Simulation summary

Q: What does HSE06@PBE give for ZrO2 (zirconium oxide) (space group P42/nmc) (sheared by +3.38% between the [110] and [001] axes)?
A: The calculated Eg^dir is 6.217 eV.
When ZrO2 (tetragonal, P42/nmc) is measured, the smallest direct gap is 5.87 eV (film, nanostructure, 5 nm layers in Al2O3 nanolaminate, Al2O3 absorption subtracted, optical transmission and reflection).

Q: What does DFT (LDA) give for 8H-ZnS (space group P63mc) (at 8 GPa)?
A: The calculated Eg^dir is 2.854 eV.
Measurements on ZnS (8H, P63mc) at ambient pressure find a band gap of 3.83 eV.

Task: estimate the hybrid DFT (HSE06) result for K2Sn2AsSb (space group P3m1) (ε_[1-100] = -2%, uniaxial).
Answer: calculated Eg^dir 0.564 eV

Task: estimate the WC result for Pb2SSe (space group P4/mmm) (+3% [001] uniaxial strain, lateral dimensions fixed).
Answer: calculated Eg^dir 0.269 eV
Experiment gives unstrained PbS0.5Se0.5 (alloy, Fm-3m) a band gap of 0.33 eV (300 K).

Task: estimate the PBE+D3(BJ) result for Hf2Zr2S3Se5 (space group P3m1) (+2% biaxial strain parallel to (0001)).
Answer: calculated Eg^dir 0.976 eV

Q: What does HSE06@PBE give for BiGaO3 (space group R3c)?
A: The calculated Eg^dir is 4.627 eV.

Task: estimate the DFT (LDA) result for MgZnF4 (space group Cmmm) (sheared by +4.5% between the [010] and [001] axes).
Answer: calculated Eg^dir 5.215 eV

Q: What does BLYP give for Mg3CdO4 (space group Pm-3m) (-2% biaxial strain parallel to (001))?
A: The calculated Eg^dir is 2.797 eV.